HgCdSTe (Pmm2) (under biaxial strain of +1.6% in the (001) plane, other dimensions fixed) was studied in PET-MAD-S 1.6 (machine-learned potential) (remark: without LO-TO splitting), where its highest optical phonon frequency at Γ equals 237 cm-1.
Within GGA-PBEsol, Pt₃Co (I4/mmm) (remark: without LO-TO splitting) is found to have a highest optical phonon frequency at Γ of 204 cm-1.
SrO₄ (C2/c) was studied in GGA-PBEsol (remark: without LO-TO splitting), where its highest optical phonon frequency at Γ equals 1210 cm-1.
Within GGA-PBEsol, Co₆NbHfSc₄ (I4/mmm) (remark: without LO-TO splitting) is found to have a highest optical phonon frequency at Γ of 284 cm-1.
Within HSE, SnNiO₃ (R3c) (remark: not the ground state; without LO-TO splitting) is found to have a highest optical phonon frequency at Γ of 710 cm-1.
AgRb₄H₅ (R3̄m) (cell parameters taken from Rb₄KH₅) was studied in r²SCAN (remark: without LO-TO splitting), where its highest optical phonon frequency at Γ equals 712 cm-1.
Ca₂PF (Pmmn) was studied in HSE (remark: without LO-TO splitting), where its highest optical phonon frequency at Γ equals 335 cm-1.
TiSiC₂ (R3m) was studied in PET-OMat-S (machine-learned potential) (remark: without LO-TO splitting), where its highest optical phonon frequency at Γ equals 733 cm-1.
Within GGA-PBEsol, Ti6CN5 (R32) (remark: without LO-TO splitting) is found to have a highest optical phonon frequency at Γ of 654 cm-1.
Pd₅Mn (P6̄2m) was studied in r²SCAN (remark: not the ground state; without LO-TO splitting), where its highest optical phonon frequency at Γ equals 214 cm-1.
Within HSE, Al₄CuPdLa₂ (Amm2) (remark: without LO-TO splitting) is found to have a highest optical phonon frequency at Γ of 343 cm-1.
Within r²SCAN, dreyerite (VBiO₄) (+1.5% [001] uniaxial strain) (remark: without LO-TO splitting) is found to have a highest optical phonon frequency at Γ of 874 cm-1. Experiment gives unstrained VBiO4 (I41/amd) a highest zone-centre phonon of 858 cm⁻¹ (Raman).